First-principles data

1. CuAlTe$_{2}$ [No. 156], under an applied pressure of 2 GPa: B3LYP computed band-gap energy 0.18 eV [lab value: CuAlTe2 (I-42d) at ambient pressure: band gap 2.06 eV]
2. Au$_{2}$S [No. 224]: PBE0@PBE computed band-gap energy 3.55 eV
3. YAlO$_{3}$ [No. 155], under an applied pressure of 2 GPa: DFT-PBEsol relative volume variation -1.092 %
4. Ni$_{2}$InBi [No. 99]: DFT-PBE N(E) within ~0.2 eV of E$_{F}$ 0.435 states/eV per atom, mean carrier speed at the Fermi energy 5.164 10⁵ m/s
5. NaCoCl$_{3}$ [No. 63], biaxially strained by +1.6% in the (001) plane: DFT-PBEsol a-axis length 3.614 Å, unit-cell edge length b 12.24 Å, c-axis length 8.855 Å, density 3.193 g/cm^3, mean nearest-neighbor separation 2.487 Å, distance from sodium to the closest atom in its first coordination shell 2.818 Å
6. Zn$_{2}$PF [No. 187]: DFT-PBEsol formation energy -0.84 eV/atom
7. SbB$_{2}$N$_{3}$ [No. 187]: DFT (LDA) (remark: doubtful: it includes the strain energy of another functional's geometry) formation energy -0.11 eV/atom
8. GaAlS$_{3}$ [No. 148]: MACE-MPA-0 (machine-learned potential) bulk modulus B 89 GPa
9. Ge2Si [Fm-3m]: DFT-PBE lowest q = 0 optical phonon frequency ν$_{opt}$ (minus sign if imaginary) 126.5 cm-1
10. HfTi$_{3}$VN$_{5}$ [No. 160]: SevenNet-l3i5 (machine-learned potential) lowest q = 0 optical phonon frequency ν$_{opt}$ (minus sign if imaginary) 95.65 cm-1
11. AlSb [No. 187]: DFT-PBE N(E) within ~0.2 eV of E$_{F}$ 0.526 states/eV per atom
12. BiTeI, isolated sheet, in-plane strain: +1.5%, biaxial: HSE06@PBE computed band-gap energy 1.94 eV